Calculated properties

Task: estimate the PET-OMAD-S (machine-learned potential) result for ordered Hg0.5Zn0.5S [P4/mmm].
Answer: elastic constant C44 32.26 GPa, Poisson's ratio (Voigt–Reuss–Hill average) 0.328, polycrystalline P-wave velocity 4.119 km/s, S-wave velocity of the polycrystalline material 2.086 km/s and elastic Debye temperature θD 264.8 K

Task: estimate the GGA-PBEsol result for W2MoO9 [Cmmm] (+4.5% biaxial strain in the (001) plane).
Answer: unit-cell edge length a 7.741 Å, unit-cell parameter b 13.37 Å, unit cell dimension c 3.784 Å, mass per unit volume 5.152 g/cc, avg. NN distance rNN 1.932 Å and minimum first-shell distance around O 1.892 Å

Task: estimate the GGA-PBEsol result for MgCdSn2O6 [R3] (+4.5% uniaxial strain along [0001]).
Answer: volume per atom 12.5 Å³/atom

Task: estimate the PET-OMAD-S (machine-learned potential) result for rosiaite-type calcium metaantimonate.
Answer: volume per atom 13.4 Å³/atom
Experimentally, CaSb2O6 (P-31m) has a volume of 13.27 Å³/atom (294 K, diffraction).

Task: estimate the GGA-PBEsol result for LaYB6C6 [R3m] (+2% (0001) biaxial strain).
Answer: density of states N(E) averaged over approximately EF ± 0.4 eV 0.202 states/eV per atom, ΔE vs. the undeformed cell 2.659 meV atom⁻¹ and mean in-plane stress σ∥ (positive = tensile) 2.084 GPa

Task: estimate the GGA-PBE result for InAl6PAs6 [Imm2] (in the unit cell of GaAl6PAs6).
Answer: calculated energy gap 1.24 eV

Task: estimate the GGA-PBEsol result for V3TaNb2C6 [P-6] ([11-20]–[1-100] shear strain: +3.6%).
Answer: density of states N(E) averaged over approximately EF ± 0.4 eV 0.531 states/eV per atom, ΔE vs. the undeformed cell 2.778 meV atom⁻¹ and σ_shear 2.276 GPa

Task: estimate the LAK result for distrontium cuprate [Immm].
Answer: density of states N(E) averaged over approximately EF ± 0.2 eV 0.113 states/eV per atom

Q: What does HSE06@PBE give for a 2D sheet of lead monoxide?
A: The calculated energy gap is 3.53 eV.

Q: What does GGA-PBEsol give for ordered W0.5Mo0.5O3 [P4cc]?
A: The volume per atom is 13.5 Å³/atom.

Task: estimate the MACE-MPA-0 (machine-learned potential) result for zinc-blende cuprous chloride [F-43m].
Answer: elastic Debye temperature θD 186.9 K
As measured, CuCl (F-43m) has a Debye temperature of 180 K (from elastic constants, from measured elastic constants with the piezoelectric term).

Q: What does GGA-PBEsol give for ordered In0.5Sc0.5N [P3m1] (under uniaxial strain of -1% in the [1-100] direction)?
A: The electron effective mass is 0.20 m0.

Q: What does PET-OMat-S (machine-learned potential) give for Hf4ZrNbN6 [P3m1]?
A: The elastic constant C44 is 173.4 GPa, the Poisson's ratio (Voigt–Reuss–Hill average) is 0.276, the polycrystalline P-wave velocity is 6.074 km/s, the S-wave velocity of the polycrystalline material is 3.378 km/s and the elastic Debye temperature θD is 494.2 K.

Task: estimate the PBEsol+D3(BJ) result for Ga6AlSb2As5 [Cm].
Answer: volume per atom 24.1 Å³/atom

Task: estimate the GGA-PBEsol result for Ni5Ge3 [C2/c] (-1% (100) biaxial strain).
Answer: unit-cell edge length a 10.75 Å, unit-cell parameter b 6.592 Å, unit cell dimension c 6.225 Å, mass per unit volume 8.927 g/cc, avg. NN distance rNN 2.350 Å and minimum first-shell distance around Ge 2.316 Å

Q: What does rigid-ion Morse (force field) give for cubic BTO [Pm-3m] (under uniaxial strain of +2% in the [001] direction)?
A: The volume per atom is 12.9 Å³/atom.
In the lab, unstrained BaTiO3 (Pm-3m) shows a volume of 13.14 Å³/atom (298 K, diffraction).